According to r2SCAN+D3(BJ)-ATM, Cs2KRbAu2P2 in Pm, monoclinic (remark: doubtful) has a low-frequency dielectric constant of 12.0.

According to r2SCAN, ilmenite-type MgGeO3 in R-3 (-1% uniaxial strain along [0001]) has a low-frequency dielectric constant of 10.1. In the lab, unstrained MgGeO3 (Pbca) shows a static permittivity of 6.8 (polycrystal, microwave dielectric measurement).

According to PBEsol, SrTiSi2O7 in Cmcm (+1.5% uniaxial strain along [001], other dimensions held) has a low-frequency dielectric constant of 11.3.

At the PBEsol level, Ca6SeTeS4 in C2, monoclinic shows a low-frequency dielectric constant of 12.9.

According to r2SCAN+D3(BJ), magnesium tin bromide (MgSnBr6) in R-3, rhombohedral (under biaxial strain of +3% in the (0001) plane) has a low-frequency dielectric constant of 11.3.

According to PBEsol, magnesium cadmium sulfide (MgCd5S6) in Cm, monoclinic (under biaxial strain of -3.6% in the (010) plane) (remark: doubtful) has a low-frequency dielectric constant of 8.9.

According to r2SCAN, Ba2Sb2O5 in P21/c, monoclinic has a low-frequency dielectric constant of 56.9.

According to r2SCAN+D3(BJ), barium magnesium bismuth fluoride (BaMgBiF) in P4/nmm, tetragonal (under biaxial strain of -1% in the (001) plane) has a low-frequency dielectric constant of 14.3.